Computed values

[MACE-MPA-0 (machine-learned potential)] Ni4In2SnSb (Pm, no. 6): heat of formation = -0.2 eV per atom
[MACE-MPA-0 (machine-learned potential)] NaSb3O4Br2 (Amm2, no. 38): atomic volume = 19 Å^3/atom
[r2SCAN+D3(BJ)] N2S3O2 (C2/c, no. 15) (remark: doubtful): heat of formation = -0.3 eV per atom
[AK13] Ga4Se3S (P63mc) (remark: doubtful): electron band mass = 0.33 m_0
[SevenNet-l3i5 (machine-learned potential)] RbAsBr4 (C2, no. 5): heat of formation = -1.0 eV per atom
[r2SCAN] Pt4Ag3 (R3, no. 146): heat of formation = 0.0 eV per atom
[HSE06] SbBSe (R-3m), +3% biaxial strain in the (0001) plane: density of states N(E) averaged over approximately EF ± 0.2 eV = 0.110 states/eV per atom
[r2SCAN] Ba6Zn2HgIn3 (Immm, no. 71), sheared by +4.5% between the [010] and [100] axes: average nearest-neighbor distance ⟨dNN⟩ = 3.552 Å, minimum first-shell coordination distance d_min of In = 3.561 Å, longest In–X distance (X = first-shell neighbor) = 3.705 Å
[HSE06] FeCo9Ni2 (P3m1, no. 156): density of states N(E) averaged over approximately EF ± 0.4 eV = 0.331 states/eV per atom, DOS spin polarization near EF = -33.06 %, largest on-site spin moment = 3.130 μB
[r2SCAN] β-molybdenum digermanide: atomic volume = 15 Å^3/atom [experiment: MoGe2 (Pnma): volume 15.65 Å³/atom (diffraction)]
[SevenNet-0 (machine-learned potential)] Co3Al4 (I4/mmm, no. 139), biaxial ε∥ = +0.75%, (001) plane: E_strained − E_unstrained = 0.783 meV per atom, average in-plane stress (tensile positive) = 1.393 GPa
[PET-OMat-S (machine-learned potential)] AuAgS4 (P2/c, no. 13): softest optical mode frequency at q = 0 (negative if unstable) = 42.51 1/cm